First-principles data

With r2SCAN+D3(BJ), we obtain for C10H8Cl2F2N2Pt [P-1] (at a pressure of 0.5 GPa) a lattice constant a of 6.653 Å, a lattice constant b of 6.971 Å, a lattice constant c of 7.441 Å, a density of 2.744 g/cm³, a mean distance to the nearest neighbour of 1.277 Å and a shortest distance from Pt to its first shell of neighbours of 2.008 Å. In experiments on C10H8Cl2F2N2Pt (P-1), a = 6.956, b = 7.019, c = 7.63 Å (150 K, diffraction structure determination, on the paper's own axes). With r2SCAN meta-GGA, we obtain for Ba2SrS3 [P-3m1] a volume of 31.2 Å³/atom. Calculations on Ta3Au5 [P4/mmm] with r2SCAN meta-GGA yield a density of 18.11 g/cm³, a mean distance to the nearest neighbour of 2.824 Å, a lattice constant a of 3.496 Å, a lattice constant c of 11.46 Å and a mean distance from the Ta site to its 10 nearest neighbours of 2.855 Å. With HSE06 hybrid DFT, we obtain for BaLi4Sb2 [R-3m] a mean electron effective mass of 0.38 m_e.